Computed values

* RbNaPtC$_{2}$ (P3m1, no. 156): HSE06 calculated minimum direct band gap 1.320 eV
* Zn2LaInSi (I4mm): PBEsol (remark: without LO-TO splitting) ω$_{max}$(Γ) 315 cm-1
* Al$_{2}$PSb (P3m1, no. 156), P = 1 GPa: PBE0 calculated minimum direct band gap 1.593 eV
* Cs$_{3}$In$_{2}$I$_{5}$ (C2/m, no. 12): HSE06 density ρ 3.980 g/cm3, mean nearest-neighbor separation 3.641 Å, a-axis lattice constant 17.58 Å, length of lattice vector b 5.311 Å, lattice constant c 12.95 Å, lattice angle β of the conventional cell 119.4 degrees
* L12 CoPt$_{3}$, (001) in-plane biaxial strain of +3%: MEAM (force field) (remark: without LO-TO splitting) ω$_{max}$(Γ) 271 cm-1
* CuCN (P6mm, no. 183): rVV10 V/N 15.6 A^3/atom
* rock-salt CdS (Fm$\bar{3}$m, no. 225), +3% uniaxial strain parallel to [001]: PBEsol+D3(BJ) (remark: without LO-TO splitting) ω$_{max}$(Γ) 182 cm-1 [lab value: CdS (F-43m): highest zone-centre phonon 246 cm⁻¹ (film, 4.1 nm, 100 K, in situ resonant Raman)]
* AgCu (Pm$\bar{3}$m, no. 221): vdW-DF-cx (remark: doubtful) Fermi-surface average of v$_{F}$ 10.71 10⁵ m/s
* chalcopyrite AgTlSe$_{2}$, (100) in-plane biaxial strain of -1.5%: PET-OMAD-S (machine-learned potential) V/N 28.1 A^3/atom [lab value: unstrained AgTlSe2 (P-31m): volume 28.01 Å³/atom (diffraction)]
* Zr$_{3}$InB (Pm$\bar{3}$m, no. 221): optPBE-vdW ΔH$_{f}$ -0.42 eV/atom
* SrCdAg$_{5}$ (I$\bar{4}$m2, no. 119): TM V/N 20.3 A^3/atom
* Cd$_{2}$Zn$_{2}$SeTe$_{3}$ (R3m, no. 160): PET-OMAD-S (machine-learned potential) lowest optical phonon frequency at Γ (imaginary shown as negative) 27.50 cm-1